First-principles data

We ran DFT (PBEsol) on monoclinic CaRuO4F (space group C2/m, #12) and found that its average volume per atom is 17 Å3/atom.
We ran DFT (LDA) on SrTe2O6 (space group R3) and found that its average volume per atom is 14 Å3/atom.
When orthorhombic CaTiN2 (space group Pmmn, #59) is calculated with DFT (PBEsol), the average volume per atom is 13 Å3/atom. When it is measured, the volume is 13.41 Å³/atom (293 K, diffraction).
When orthorhombic SrMg2InGa (space group Fmm2, #42) is calculated with PET-MAD-S 1.6 (machine-learned potential), the average volume per atom is 26 Å3/atom.